{"compound": "SiB6", "space_group": "Pm-3m", "measured": "SiB6 (phase not stated): formation enthalpy -117 kJ/mol", "method": "BEEF-vdW", "enthalpy of formation [eV atom⁻¹]": 0.46}
{"compound": "Fe14Y2B", "space_group": "P42/mnm", "method": "r2SCANh", "enthalpy of formation [eV atom⁻¹]": -0.06}
{"compound": "CrB-type NiB", "measured": "formation enthalpy -46.4 kJ/mol, or -0.24 eV/atom (orthorhombic, 298 K)", "method": "HSE06+D3", "enthalpy of formation [eV atom⁻¹]": -0.29}
{"compound": "lacunar spinel V4AlS8", "space_group": "F-43m", "method": "revPBE+D3", "enthalpy of formation [eV atom⁻¹]": -1.04}
{"compound": "InO3H3", "space_group": "R-3", "measured": "InO3H3 (Im-3): formation enthalpy -895 kJ/mol (298 K)", "method": "HSE06+D3", "enthalpy of formation [eV atom⁻¹]": -1.34}
{"compound": "K3SbS4", "space_group": "Cmc21", "method": "revPBE+D3", "enthalpy of formation [eV atom⁻¹]": -0.98}
{"compound": "skutterudite CoAs3", "method": "HSE06+D3", "enthalpy of formation [eV atom⁻¹]": -0.33}
{"compound": "livingstonite HgSb4S8", "method": "vdW-DF-cx", "enthalpy of formation [eV atom⁻¹]": -0.28}
{"compound": "PdI2O6", "space_group": "Pbca", "method": "r2SCAN, corrected for spin-orbit coupling", "enthalpy of formation [eV atom⁻¹]": -0.29}
{"compound": "Mg7Si4O16H2", "space_group": "C2", "method": "r2SCAN", "enthalpy of formation [eV atom⁻¹]": -2.85}
{"compound": "V2Ba3O8", "space_group": "R-3m", "method": "RPBE", "enthalpy of formation [eV atom⁻¹]": -2.76}
{"compound": "Cr2Ba3O8", "space_group": "R-3m", "method": "r2SCAN+D3", "enthalpy of formation [eV atom⁻¹]": -2.76}
{"compound": "HgSO4", "space_group": "Pmn21", "measured": "formation enthalpy -707.5 kJ/mol (298 K)", "method": "B3LYP", "enthalpy of formation [eV atom⁻¹]": -0.98}
{"compound": "Mg3Cd", "space_group": "P63/mmc", "measured": "formation enthalpy -0.058 eV/atom (D019)", "method": "r2SCAN0", "enthalpy of formation [eV atom⁻¹]": -0.09}
{"compound": "Er2Ba3P4S16", "space_group": "Pbcn", "method": "HSEsol", "enthalpy of formation [eV atom⁻¹]": -1.35}
{"compound": "Heusler TiCo2Si", "measured": "formation enthalpy -245 kJ/mol (give or take 0.018, at 298 K, by direct synthesis calorimetry)", "method": "RPBE", "enthalpy of formation [eV atom⁻¹]": -0.63}
{"compound": "YAg2", "space_group": "I4/mmm", "measured": "formation enthalpy -79.8 kJ/mol (high-temperature direct synthesis calorimetry)", "method": "PBEsol", "enthalpy of formation [eV atom⁻¹]": -0.35}
{"compound": "Ga3SmK3B12S12I", "space_group": "P6322", "method": "rev-vdW-DF2", "enthalpy of formation [eV atom⁻¹]": -0.83}
{"compound": "skutterudite Os4CeP12", "method": "RPBE", "enthalpy of formation [eV atom⁻¹]": -0.59}
{"compound": "Fe2BP3O12", "space_group": "P63/m", "method": "PBE+D3", "remark": "D3 may have made this false", "enthalpy of formation [eV atom⁻¹]": -1.97}
{"compound": "chromite (Cr2FeO4)", "measured": "formation enthalpy -1444.7 kJ/mol (chromite, 298 K)", "method": "RPBE", "enthalpy of formation [eV atom⁻¹]": -1.59}
{"compound": "LiSrAlF6", "space_group": "P-31c", "method": "HSEsol", "enthalpy of formation [eV atom⁻¹]": -3.77}
{"compound": "Mn2CaO4 marokite", "method": "vdW-DF2", "enthalpy of formation [eV atom⁻¹]": -2.47}
{"compound": "HgF", "space_group": "I4/mmm", "measured": "formation enthalpy -485.34 kJ/mol for Hg2F2 (298 K)", "method": "PET-OMat (a learned potential that was trained on PBE), at its own relaxed structure and not DFT's", "enthalpy of formation [eV atom⁻¹]": -1.18}